First-principles data

Task: estimate the HSE06@PBE result for a sheet of Ge₂SSe in Pmc2₁, orthorhombic (1L nanosheet).
Answer: E_vac − E_VBM 4.87 eV
Experimentally, Ge2SSe (alloy, Pnma) has an ionisation energy of 5.6 eV (XPS).

Q: What does HSE06 give for Ca3SiO in Imma?
A: The calculated widest gap in the density of states around EF is 0.577 eV and the calculated ε(lowest unoccupied) − ε(highest occupied) is 0.577 eV.
Experiment gives it a band gap of 0.87 eV (powder, diffuse reflectance).

Q: What does PBEsol give for Zn substituting for Al (site 1 of 5) in InGa2Al5As8 in Cm (1 in 10)?
A: The substitution energy E_sub is 1.06 eV.

Q: What does rVV10 give for Hf₂PSe₂ in R3̄m, rhombohedral?
A: The DOS within ~0.4 eV of EF is 0.301 states/eV per atom.

Task: estimate the MACE-MPA-0 (machine-learned potential) result for Nb₈Pd in I4/mmm, tetragonal.
Answer: bulk elastic modulus 178 GPa

Task: estimate the LDA result for a sheet of ZrTiSe₂Te₂ in P2/m, monoclinic (number of layers: 3).
Answer: cleavage energy 0.27 J/m2

Task: estimate the r2SCAN result for Ca₂Rh₂SiGeN₂ in P2₁/m, monoclinic.
Answer: DOS within ~0.4 eV of EF 0.192 states/eV per atom

Task: estimate the LDA result for the neutral Cu vacancy (V_Cu) (site 2 of 2) in Cu₆InGa in P6̄m2, hexagonal (24-atom supercell, elemental reference states) (remark: doubtful: it includes the strain energy of another functional's geometry).
Answer: E_form 0.79 eV

Q: What does rMS-RPBEl give for AgInHfS₃(010) in Cmcm, orthorhombic (22.5 Å thin film)?
A: The E_vac − E_CBM is 4.29 eV.

Task: estimate the r2SCAN+D3(BJ)-ATM result for a neutral Sr-on-Ba antisite in BaSrSi in Pnma (24-atom cell, from the pure elements).
Answer: E_form 0.07 eV

Task: estimate the r2SCAN result for the neutral Mo vacancy (V_Mo) (next to 8 Mo) in TiTa₂Mo₅ in I4/mmm, tetragonal (calculated in a cell of 32 atoms).
Answer: mean radial shift ⟨Δr⟩ of the defect's first neighbours (negative if inward) -0.039 Å and maximum host-atom displacement Δr_max 0.039 Å

Task: estimate the PBEsol result for a Cd dopant on a Mg site (Cd_Mg) in MgZnAl in P6̄2m, hexagonal (with 11.1% cadmium).
Answer: DOS within ~0.4 eV of EF 0.339 states/eV per atom

Task: estimate the LDA result for a (0001) film of V (~11 Å thick, outermost V replaced by Nb).
Answer: work function 3.65 eV

Task: estimate the r2SCAN result for Ga₄PAs₂Sb in Pm, monoclinic.
Answer: lattice constant a 7.019 Å, lattice constant b 4.055 Å and unit-cell parameter c 7.027 Å

Q: What does HSEsol+SOC give for BaIrIn₂(110) in Cmcm, orthorhombic (4.1 Å thin film)?
A: The calculated band gap is 0.00 eV.

Q: What does HSE06 give for Pd₂NiSb₆(101̄0) in P3̄1m, trigonal (11.4 Å thin film)?
A: The work function is 4.71 eV.

Q: What does PBEsol give for RbK₂Nb₃O₉ in P3m1, trigonal?
A: The ε(0) is 37.1.

Task: estimate the WC result for Mg3La3Cu3As2P4 in Cm (remark: doubtful: it includes the strain energy of another functional's geometry).
Answer: formation energy referenced to the P3m1 phases of MgLaCuP₂ and MgLaCuAs₂ 1.408 meV/atom

Q: What does HSE06 give for Zr₃NbC₂N₂ in P6̄m2, hexagonal?
A: The DOS within ~0.2 eV of EF is 0.309 states/eV per atom.

Q: What does LDA give for the neutral Sn vacancy (V_Sn) in Ca₃AuSn₃Ge₂ in P31m, trigonal (calculated in a cell of 27 atoms)?
A: The DOS within ~0.4 eV of EF is 0.372 states/eV per atom.

Q: What does HSE12 give for MgZn₂S₂Te(100) in Imm2, orthorhombic (10.0 Å thin film) (remark: doubtful: it includes the strain energy of another functional's geometry)?
A: The surface energy γ is 0.32 J/m2.

Task: estimate the PBEsol+DMFT result for Ag substituting for Rh in RhCu2 in P-3m1 (1 in 9).
Answer: highest long-lived on-site d-electron moment in the paramagnetic (PM) phase 0.173 μB and largest equal-time local magnetic moment of any d shell 1.230 μB

Task: estimate the r2SCAN result for the neutral Zr vacancy (V_Zr) (14-fold site) in Zr₃InC in C2/m, monoclinic (calculated in a cell of 30 atoms).
Answer: mean radial shift ⟨Δr⟩ of the defect's first neighbours (negative if inward) -0.004 Å and maximum host-atom displacement Δr_max 0.458 Å

Task: estimate the HSE06 result for the (110) surface of Ca2LaCu4Ga2 in C2/m (7.8 Å film) (remark: doubtful: it includes the strain energy of another functional's geometry).
Answer: surface energy γ 1.06 J/m2